Simulation summary

| crystal | space group | case | theory | remark | result | measured |
|---|---|---|---|---|---|---|
| B3 aluminium phosphide | - | - | PBEsol | - | lattice constant a 5.467 Å; density 2.355 g/cm³; mean distance to the nearest neighbour 2.367 Å; mean distance from P to its 4 nearest neighbours 2.367 Å | a = 5.463 Å (cubic), density = 2.4 g/cm³ (cubic, 300 K) |
| BaCu₂PAs | I4mm | - | PBEsol | - | lattice constant a 4.088 Å; lattice constant c 11.56 Å; density 6.369 g/cm³; mean distance to the nearest neighbour 2.556 Å; shortest distance between two atoms 2.336 Å | - |
| NaYS2 | R-3m | - | PBE | - | lattice constant a 3.982 Å; lattice constant c 20.03 Å | a = 3.96, c = 19.867 Å (302 K, diffraction) |
| Na₅AgO₂Te | P4/mmm | - | PBE | - | lattice constant a 4.739 Å; lattice constant c 8.902 Å | - |
| CoNi4Si10 | I4/mmm | - | PBE | - | lattice constant a 3.835 Å; lattice constant c 27.04 Å | - |
| Cs₂PbO₃ | Cmcm | - | PBEsol | - | lattice constant a 11.27 Å; lattice constant b 7.758 Å; lattice constant c 6.075 Å | - |
| Ti₂Ni₂AlSb | R3m | - | PBEsol | - | lattice constant a 4.067 Å; lattice constant c 20.06 Å | - |
| WMo | Amm2 | - | r²SCAN | - | lattice constant a 4.472 Å; lattice constant b 3.165 Å; lattice constant c 13.43 Å; density 14.67 g/cm³; mean distance to the nearest neighbour 2.738 Å; mean distance from Mo to its 8 nearest neighbours 2.740 Å | - |
| Ni₃Cd₂Sn₂ | C2/m | substitutional In impurity at the Sn site (In_Sn), 25% In-doped | PBE | - | lattice constant a 12.14 Å; lattice constant b 4.263 Å; lattice constant c 5.150 Å; mean distance from the doped site to its 5 nearest neighbours 2.704 Å; change in volume per atom -0.041 % | - |
| cadmium chromium selenide | I4₁/amd | substitutional Ti impurity at the Cr site (Ti_Cr), on 1 of 8 sublattice sites | r²SCAN | - | lattice constant a 7.672 Å; lattice constant c 10.82 Å; mean distance from the doped site to its 6 nearest neighbours 2.607 Å; change in volume per atom 0.881 % | - |
| HgMgSeTe | R3m | substitutional In impurity at the Hg site (In_Hg), 14.3% In-doped | PBEsol | - | lattice constant a 4.421 Å; lattice constant c 21.73 Å; mean distance from the doped site to its 4 nearest neighbours 2.760 Å; change in volume per atom 0.595 % | - |
| Y₂Ti₂GeSi | P4mm | substitutional Al impurity at the Ge site (Al_Ge), on 1 of 4 sublattice sites | LDA | - | lattice constant a 3.968 Å; lattice constant c 7.510 Å; mean distance from the doped site to its 9 nearest neighbours 2.873 Å; change in volume per atom 0.838 % | - |
| Li₄Au₂GaPb | R3m | - | PBE | - | lattice constant a 4.551 Å; lattice constant c 22.84 Å | - |
| HfTi₃C₂N₂ | Pm | substitutional Zr impurity at the Ti site (Zr_Ti) (site 3 of 3), on 1 of 12 sublattice sites | r²SCAN | - | lattice constant a 5.376 Å; lattice constant b 3.106 Å; lattice constant c 5.390 Å; mean distance from the doped site to its 6 nearest neighbours 2.219 Å; change in volume per atom 1.976 % | - |
| Co3S4 | Fd-3m | - | PBEsol | - | lattice constant a 9.148 Å | a = 9.36 Å (spinel) |
| Na3Ag2Cl5 | C2/m | - | PBE | - | lattice constant a 6.987 Å; lattice constant b 4.034 Å; lattice constant c 16.26 Å | - |
| MgZnGeO4 | Imma | Cu substituting for Zn, 1 in 4 | r²SCAN | - | lattice constant a 5.845 Å; lattice constant b 5.948 Å; lattice constant c 8.198 Å; mean distance from the doped site to its 6 nearest neighbours 2.082 Å; change in volume per atom -0.156 % | - |
| Ag2S | Pn-3m | - | PBEsol | - | lattice constant a 5.328 Å; density 5.441 g/cm³; mean distance to the nearest neighbour 2.307 Å; mean distance from S to its 4 nearest neighbours 2.307 Å | Ag2S (acanthite, III, monoclinic, P21/c): density = 7.248 g/cm³ (298 K, X-ray density) |
| beta-gallia | - | substitutional N impurity at the O site (N_O) (site 3 of 3), 16.7% N-doped | PBEsol | - | lattice constant a 12.35 Å; lattice constant b 3.071 Å; lattice constant c 5.841 Å; mean distance from the doped site to its 3 nearest neighbours 1.925 Å; change in volume per atom 2.188 % | - |
| HfZr₂TiN₄ | P2/m | - | PBEsol | - | lattice constant a 5.446 Å; lattice constant b 3.154 Å; lattice constant c 5.482 Å | - |
| Sr2TiNbO6 | P4/mmm | - | PBEsol | - | lattice constant a 3.961 Å; lattice constant c 7.915 Å; density 5.508 g/cm³; mean distance to the nearest neighbour 2.121 Å; mean distance from Ti to its 6 nearest neighbours 1.975 Å | - |
| HfZrTiN₃ | P3m1 | substitutional F impurity at the N site (F_N) (site 4 of 6), 5.56% F-doped | LDA | - | lattice constant a 3.123 Å; lattice constant c 15.27 Å; mean distance from the doped site to its 6 nearest neighbours 2.387 Å; change in volume per atom 1.025 % | - |
| wurtzite silver(I) iodide | - | substitutional Br impurity at the I site (Br_I), on 1 of 18 sublattice sites | PBEsol | - | lattice constant a 4.548 Å; lattice constant c 7.428 Å; mean distance from the doped site to its 4 nearest neighbours 2.702 Å; change in volume per atom -0.762 % | - |
| ice VIII (H2O) | I41/amd | - | PBE+D3(BJ) | doubtful | lattice constant a 4.699 Å; lattice constant c 6.770 Å | a = 4.8, c = 6.99 Å (ice VIII, 110 K, metastable at atmospheric pressure) |